DFT results

crystal & space group & case & theory & result & experimental value \\
\hline
BiSF & Pnma, No. 62 & - & PET-MAD-S 1.6+D3(BJ) (machine-learned potential) & Hill-averaged shear modulus G_H 33.20 GPa; polycrystalline Young's modulus (Hill) 79.22 GPa; VRH Poisson's ratio 0.193; aggregate compressional wave velocity V_P 3.370 km/s; transverse acoustic velocity v_T in polycrystalline form 2.078 km/s; elastic-constant Debye temperature T_D 257.0 K & - \\
CoPd₂NiSi₄ & Pm, No. 6 & - & DFT-PBEsol & N(E) within ~0.4 eV of E_F 0.284 states/eV per atom & - \\
Sc₃NbMn₄ & Pmmm, No. 47 & - & DFT-PBEsol & cell volume per atom 15.2 Å³/atom & - \\
N & C222₁, No. 20 & pressurized to 2 GPa & HSE06+D3 & calculated minimum direct band gap 9.391 eV; median photon energy hν for optical transitions 13.73 eV & N2 (Pa-3): optical gap 8.5 eV (film, 6 K, VUV absorption) \\